First-principles data

[PBEsol] cubic perovskite CsCdF3: lattice parameter a = 4.471 Å, calculated density = 5.617 g/cm^3, mean nearest-neighbour distance = 2.421 Å; vs lab value: a = 4.47 Å, density 5.639 g/cm³ (perovskite (cubic), 298 K, X-ray)
[PBE] PbHg5SeTe5 in P3m1: ΔHf = -0.2 eV/atom
[bond-order (force field)] hexagonal CdSe, +1.5% strain applied along the [0001] axis: volume = 28 Å³/atom; vs lab value: unstrained CdSe (P63mc): volume 28.05 Å³/atom (diffraction)
[PBE] LaYO3 in Cm: calculated VBM–CBM gap = 3.3 eV
[r²SCAN] YSc2AlN4 in Cm, -1.5% biaxial strain in the (100) plane: direction-averaged hole mass mh (harmonic mean) = 0.557 m_0, energy relative to the unstrained structure = 7.610 meV atom⁻¹, average of the two in-plane principal stresses (tension taken as positive) = -6.864 GPa
[PBEsol] beta-Si3N4, at 6 gigapascals: volumetric strain = -2.339 %
[PW91] HfZr3O8 in P-4m2: calculated lowest direct bandgap = 4.157 eV
[GW (G0W0 from PBE)] As2Sb2SeTe5 in Pm, +0.5% (001) biaxial strain (remark: doubtful: the k-points may have missed a band edge, or a crossing of bands): calculated VBM–CBM gap = 0.3 eV
[HSE06] HfTi2SiO8 in Pm: calculated lowest direct bandgap = 3.342 eV
[PET-OMAD-S+D3(BJ) (machine-learned potential)] SrHfSb2Te2 in P4mm, -2.25% equibiaxial strain in (100), other strain components zero: lowest zone-center optical phonon frequency (negative if imaginary) = 64.02 1/cm
[SevenNet-l3i5 (machine-learned potential)] sinoite (Si2N2O): ΔHf = -1.7 eV/atom; vs lab value: formation enthalpy -888 kJ/mol, or -1.84 eV/atom (powder, 298.15 K, Knudsen-cell mass spectrometry)
[MACE-MPA-0 (machine-learned potential)] Fe6CoPt5 in P4/mmm: elastic stiffness coefficient c44 = 112.7 GPa